Calculated properties

| compound | space group | system | functional | remark | result | experiment |
|---|---|---|---|---|---|---|
| hexagonal Ni₂Sn | P6₃/mmc | - | PET-OMat-S (machine-learned potential) | - | shear modulus (Hill average) 39.42 GPa; Young's modulus (Hill average) 108.8 GPa; elastic constant C11 235.9 GPa; elastic constant C12 166.2 GPa; elastic constant C13 72.40 GPa; elastic constant C33 266.1 GPa | - |
| tetragonal Sr₂TiNbO₆ | P4/mmm | biaxial ε∥ = +3%, (001) plane | revTPSS | - | density of states within about 0.2 eV of the Fermi level 0.229 states/eV per atom | - |
| Hf3Ti2CN4 | R3m | - | TPSS | - | density of states within about 0.2 eV of the Fermi level 0.336 states/eV per atom | - |
| TaC | F-43m | - | SevenNet-l3i5 (machine-learned potential) | - | volume 14.1 Å³/atom | TaC (Fm-3m): volume 11.04 Å³/atom (diffraction) |
| tetragonal Ga₂S₂Te | I4₁md | at p = 4 GPa | PBE+D3 | - | calculated band gap 1.75 eV | - |
| monoclinic Li₂CO₃ | C2/c | - | PBEsol+D3(BJ) | doubtful: it relaxed to a cell whose proportions differ from the given one's by over 8% | calculated band gap 4.84 eV | optical gap 7.5 eV (roughly, between 7.1 and 7.6 eV by the onset's assumed shape, at 295 K, by reflection electron energy loss spectroscopy) |
| CuGaAl | Fmmm | -1.5% biaxial strain in the (001) plane | PBEsol | - | lattice constant a 4.798 Å; lattice constant b 8.372 Å; lattice constant c 8.616 Å; density 6.152 g/cm³; mean distance to the nearest neighbour 2.509 Å; shortest distance from Ga to its first shell of neighbours 2.553 Å | - |
| orthorhombic LiMn₂O₄ | Imma | - | PET-OMat-S (machine-learned potential) | not the ground state | lowest optical phonon at the zone centre (negative if imaginary) 117.2 cm⁻¹ | - |
| rhombohedral ordered Ga₀.₅Al₁.₅S₃ | R3 | biaxially strained by +1.6% in the (0001) plane, cell otherwise fixed | PBE | - | lowest optical phonon at the zone centre (negative if imaginary) 103.1 cm⁻¹; mean electronic relative permittivity 8.163; long-wavelength refractive index (mean over directions) 2.857 | - |
| MoSi2-type Hf2Cu | I4/mmm | - | RPBE | - | density of states within about 0.2 eV of the Fermi level 0.504 states/eV per atom; mean Fermi velocity 3.644 10⁵ m/s | - |
| GaN | - | ε_[11̄00] = +1.2%, uniaxial | Stillinger-Weber (force field) | - | energy relative to the unstrained cell 1.451 meV/atom; uniaxial stress, positive in tension 3.388 GPa | - |
| Ga2AlN3 | Cm | +0.75% biaxial strain in the (001) plane | PBE | - | longest distance from Al to its first shell of neighbours 1.931 Å; strain normal to the (001) plane -0.525 % | - |
| tetragonal Fe₆CoPt | P4/mmm | - | PBEsol | - | density of states within about 0.2 eV of the Fermi level 0.612 states/eV per atom; spin polarisation near the Fermi level -42.27 %; largest spin moment on one atom 2.787 μB | - |
| Pb3Zr2TiO9 | Pm | +0.8% biaxial strain in the (010) plane | r2SCAN | - | volume 14.2 Å³/atom | - |
| cubic AgS | F4̄3m | - | PET-OMat-S (machine-learned potential) | without LO-TO splitting | top optical phonon 203 cm-1 | - |
| Ga7AsSb6 | R3m | - | PW91 | doubtful | density of states within about 0.4 eV of the Fermi level 0.034 states/eV per atom | - |
| Pt2Ru2GeSi3 | Pm | - | PET-OMat-S (machine-learned potential) | - | bulk modulus 184 GPa | - |
| weberite-type Na₂NiAlF₇ | - | sheared by +3.6% between the [100] and [001] axes | LDA | - | net moment 0.18 μB/atom | unstrained Na2NiAlF7 (Imma): saturation moment per atom 0.0136 μB (spontaneous moment, extrapolated to 0 K, magnetisation) |
| Cs2YAgCl6 | Fm-3m | - | PET-OMAD-S (machine-learned potential) | - | volume 29.5 Å³/atom | - |
| B2 MgPd | - | under uniaxial strain of +3% in the [001] direction, other dimensions fixed | PBEsol | - | lowest optical phonon at the zone centre (negative if imaginary) 233.1 cm⁻¹ | - |
| trigonal ordered In₀.₅Al₀.₅P₀.₅As₀.₅ | P3m1 | ε_[112̄0] = +3%, uniaxial | PBE | - | lattice constant a 4.108 Å; lattice constant c 6.774 Å; density 4.076 g/cm³; mean distance to the nearest neighbour 2.498 Å; shortest distance from Al to its first shell of neighbours 2.463 Å; longest distance from Al to its first shell of neighbours 2.503 Å | - |
| hexagonal LiCd₃ | P6₃/mmc | - | PET-OMat-S (machine-learned potential) | - | volume 20.4 Å³/atom | - |
| trigonal Rb₂CuSbCl₆ | P3̄m1 | - | PBE | - | calculated band gap 1.87 eV | - |
| tetragonal ordered TiPtSi₀.₅Ge₀.₅ | P4̄m2 | biaxial ε∥ = +0.8%, (001) plane | PET-OMat-S (machine-learned potential) | - | volume 17.6 Å³/atom | - |
| cubic ordered Hf₀.₇₅Ti₀.₂₅N | Pm3̄m | - | PBE | - | volume 11.3 Å³/atom | - |
| SnLaSbTe₄ | - | nanosheet | revTPSS | - | hole mass (harmonic mean over directions) 0.293 m_e | - |
| orthorhombic Mg₂HgSe₂S | Cmc2₁ | - | MS2 | - | hole mass (harmonic mean over directions) 0.538 m_e | - |
| Ag2CdPb | Fm-3m | - | PBEsol | without LO-TO splitting | top optical phonon 99 cm-1 | - |
| La2MnCoO6 | R-3 | - | PBE | - | volume 11.8 Å³/atom | - |
| GaHfAs2F | P-6m2 | - | PET-MAD-S 1.6 (machine-learned potential) | without LO-TO splitting | top optical phonon 298 cm-1 | - |
| trigonal VFeC | P3m1 | ε_[0001] = +0.8%, uniaxial | revPBE | - | net moment 0.46 μB/atom | - |
| monoclinic ordered Si₀.₅Ge₀.₅ | Cm | - | GFN1-xTB (tight binding) | - | volume 23.1 Å³/atom | - |